Formula, Space group, System, Theory, Remark, Result, experimental value
tetragonal ordered Hg0.25Cd0.75Te, #121, -, HSE06+SOC, -, intrinsic Seebeck coefficient at 600 K with DOS scattering -719 μV/K; intrinsic Seebeck coefficient at 900 K with DOS scattering -476 μV/K, -
trigonal Sn2TeS6, #162, -, r²SCAN and r²SCAN+rVV10, -, wavenumber of the highest-lying longitudinal polar phonon 346 cm^-1, -
Cu2MgGeSe4, I-42m, electrons, HSE06+SOC, -, "S (900 K, doping 1e+18 cm⁻³) -436 μV/K; S (900 K, doping 1e+19 cm⁻³) -254 μV/K; S (900 K, doping 1e+20 cm⁻³) -144 μV/K", -
CuAu-ordered GaAs0.5P0.5, -, electrons in the conduction band, r²SCAN+SOC, -, highest power factor normalised by the relaxation time at 300 K with a Seebeck coefficient of magnitude no less than 100 microvolts per K 20 ×10¹⁰ W/(m K² s); highest power factor normalised by the relaxation time at 600 K with a Seebeck coefficient of magnitude no less than 100 microvolts per K 68 ×10¹⁰ W/(m K² s), -
cubic ordered Ga0.875Al0.125As, #216, holes, PBEsol on HSE06 bands+SOC, -, μ_drift (300 K) 410 cm²/Vs; 300 K thermoelectric weighted mobility (μ_W) 210 cm²/Vs; diffusivity D (T = 300 K) 11 cm²/s; momentum relaxation time at 300 K 96 fs; percent of resistivity from LA and TA phonons (rounded to the nearest 5%) 20; m*_cond(300 K) 0.41 m_e, -
cubic Cs2SiF6, #225, -, DFT (r2SCAN), -, wavenumber of the highest-lying longitudinal polar phonon 773 cm^-1, -
orthorhombic SnIn2O5, #63, -, DFT (r2SCAN), -, main Raman peak position 464 cm^-1; percentage of the total Raman spectral area in the strongest line 16; scattering efficiency of the strongest Raman line 29 ×10⁻⁹ per cm per sr; Raman efficiency summed over all modes 180 ×10⁻⁹ per cm per sr; average electronic permittivity ε_el 3.89, -
CsNaS, P4/nmm, electrons, r²SCAN+SOC, -, "S (900 K, doping 1e+18 cm⁻³) -624 μV/K; S (900 K, doping 1e+19 cm⁻³) -427 μV/K; S (900 K, doping 1e+20 cm⁻³) -234 μV/K; S (900 K, doping 1e+21 cm⁻³) -71 μV/K", -
tetragonal SnGaAgSe4, #82, -, r²SCAN+rVV10 and r²SCAN, -, largest squared electromechanical coupling factor for thickness-shear vibration 1.8 %; largest effective e_31 of a substrate-clamped film 0.22 C m⁻²; largest piezoelectric energy harvesting (PEH) figure of merit 0.5 GPa, -
Na3NiH5, Cmcm, -, DFT (r2SCAN), -, Na RMS displacement per axis at 298 K 0.145 Å; Ni RMS displacement per axis at 298 K 0.103 Å; H RMS displacement per axis at 298 K 0.223 Å, -
tetragonal TiGaSbO6, #102, temp. 600 K, DFT (r2SCAN), -, median mean free path of heat-carrying phonons 20 nm; median group velocity v_g of the heat carriers 4.0 km/s; median lifetime of heat-carrying phonons 4.5 ps, -
monoclinic PdNiY2O6, #14, -, r²SCAN+U, -, vib. free energy (50 K) 64 meV per atom; vib. free energy (100 K) 62 meV per atom; vib. free energy (200 K) 54 meV per atom; vib. free energy (298 K) 38 meV per atom; vib. free energy (600 K) -48 meV per atom; vib. free energy (1000 K) -217 meV per atom, -
tetragonal CrPdGeO6, #102, -, r²SCAN and PBEsol+U, -, largest longitudinal piezoelectric stress constant 0.21 C m⁻²; maximum longitudinal piezoelectric strain coefficient 0.6 pC/N; highest shear-mode piezoelectric charge coefficient 0.9 pC/N; absolute hydrostatic piezoelectric constant d_h 0.1 pC/N; maximum longitudinal piezoelectric voltage coefficient g_33* 3.1 mV m/N; maximum k_t² 0.0 %, -
triclinic W2FeYO8, #2, temp. 600 K, r²SCAN+U, -, median mean free path of heat-carrying phonons 6.2 nm; median group velocity v_g of the heat carriers 2.3 km/s; median lifetime of heat-carrying phonons 2.8 ps, -
tetragonal Ta2ZrN, #129, -, PBEsol+SOC, -, intraband plasma frequency Ω_p 4.3 eV; square root of the mean-square Fermi velocity 0.41 ×10⁶ m/s; total density of states at E_F (spin up + spin down) 0.62 per eV per atom; electron–phonon coupling constant λ 0.48; λ_tr 0.53; λ_tr-weighted median phonon energy 15 meV, -
orthorhombic HoPS, #62, -, DFT (r2SCAN), -, wavenumber of the highest-lying longitudinal polar phonon 395 cm^-1, -
double perovskite MoMgSr2O6, #87, -, DFT (r2SCAN), -, main Raman peak position 823 cm^-1; percentage of the total Raman spectral area in the strongest line 61; scattering efficiency of the strongest Raman line 720 ×10⁻⁹ per cm per sr; Raman efficiency summed over all modes 1200 ×10⁻⁹ per cm per sr; average electronic permittivity ε_el 4.41, -
orthorhombic AlBa3O4F, #62, -, DFT (r2SCAN), -, frequency of the most intense IR-active phonon 752 cm^-1; highest infrared intensity among the vibrational modes 751 km/mol; summed IR intensity ΣI_IR 4946 km/mol; wavenumber of the highest-lying longitudinal polar phonon 807 cm^-1, -
trigonal TiLaSbO6, #149, -, DFT (r2SCAN), -, calculated direct gap E_g^dir 3.59 eV; calculated band-gap energy (incl. SOC) 3.47 eV, -
monoclinic NiMgP2O7, #5, -, PBEsol+U, -, elastic modulus c46 1.4 GPa, -
orthorhombic Au2CaGeSe4, #23, -, HSE06+SOC, -, "σ_a/τ (undoped, 900 K) 0.00029 ×10¹⁸ per Ω m s; σ_bb/τ at zero doping and T = 900 K 0.00047 ×10¹⁸ per Ω m s; intrinsic electrical conductivity in the c direction divided by the relaxation time at 900 K 0.00034 ×10¹⁸ per Ω m s", -
BaSnS3, Pnma, -, r²SCAN+rVV10, -, vib. free energy (50 K) 33 meV per atom; vib. free energy (100 K) 29 meV per atom; vib. free energy (200 K) 10 meV per atom; vib. free energy (298 K) -19 meV per atom; vib. free energy (600 K) -151 meV per atom; vib. free energy (1000 K) -385 meV per atom, -
Ba2Cu(OH)6, P21/c, -, DFT (r2SCAN), -, O a-axis RMS displacement at 298 K 0.127 Å; √⟨u_b²⟩ of O at 298 K 0.115 Å; 298 K rms displacement ⟨u_c²⟩^(1/2) of oxygen atoms 0.111 Å; H a-axis RMS displacement at 298 K 0.172 Å; √⟨u_b²⟩ of H at 298 K 0.162 Å; 298 K rms displacement ⟨u_c²⟩^(1/2) of hydrogen atoms 0.155 Å, -
monoclinic BP3N6, #14, -, DFT (r2SCAN), -, static relative permittivity 7.9, -
orthorhombic Pd3K2Se4, #70, -, r²SCAN+rVV10, without LO-TO splitting, top zone-centre optical mode 257 cm^-1, -
tetragonal LuB2C2, #127, -, DFT (r2SCAN), -, atomic volume 9.7 Å3/atom, volume 9.76 Å³/atom (diffraction)
Cs2ZnBr4, Pnma, -, r²SCAN+rVV10, -, Cs RMS displacement per axis at 298 K 0.200 Å; Zn RMS displacement per axis at 298 K 0.157 Å; Br RMS displacement per axis at 298 K 0.204 Å, -
tetragonal ZrPbO4, #88, electrons in the conduction band, r²SCAN+SOC, -, "S (900 K, doping 1e+18 cm⁻³) -538 μV/K; S (900 K, doping 1e+19 cm⁻³) -342 μV/K; S (900 K, doping 1e+20 cm⁻³) -164 μV/K", -
tetragonal Hf3SiO8, #121, -, DFT (r2SCAN), -, highest linear electro-optical (Pockels) coefficient 1.94 pm/V; maximum electro-optic figure of merit n³r 17.5 pm/V; maximum electro-optic figure of merit n³r/ε (ε along the field) 0.89 pm/V, -
tetragonal BiPr2N, #129, holes, r²SCAN+SOC, "The undoped crystal's own electrons and holes change the coefficient by 10 μV/K or more up to 10²⁰ per cm³ at 300 K, up to 10²¹ at 600 K and up to 10²¹ at 900 K, and the second set's often at heavier doping and lower temperature too. Those values, of which some even have their sign reversed, hang on the overlap, and on giving electrons and holes the same relaxation time. r2SCAN can close a real gap. In the DFT code and without spin-orbit coupling, HSE06 gives these bands no gap", "S (600 K, doping 1e+18 cm⁻³) 1 μV/K; S (600 K, doping 1e+19 cm⁻³) 2 μV/K; S (600 K, doping 1e+20 cm⁻³) 10 μV/K; S (600 K, doping 1e+21 cm⁻³) 49 μV/K", -
tetragonal In2Pt8As, #123, "Pt 4f, reference: platinum, in space group 225", DFT (r2SCAN), -, binding energy relative to the Fermi level 71.24 eV; XPS binding energy shift 0.17 eV; initial-state CLS -0.33 eV; relaxation contribution to the binding energy shift 0.50 eV, -
tetragonal SnNa2F6, #136, temp. 300 K, DFT (r2SCAN), -, phononic part of the thermal conductivity 2.0 W/m·K; isotopically pure lattice thermal conductivity 2.0 W/m·K; lattice contribution to the thermal conductivity with 100 nm grains 1.7 W/m·K; thermal diffusivity of the lattice 0.82 mm²/s; ρc_v 2.48 MJ/(m³ K); heat-capacity-weighted phonon–phonon linewidth in per cent of frequency 5.7, -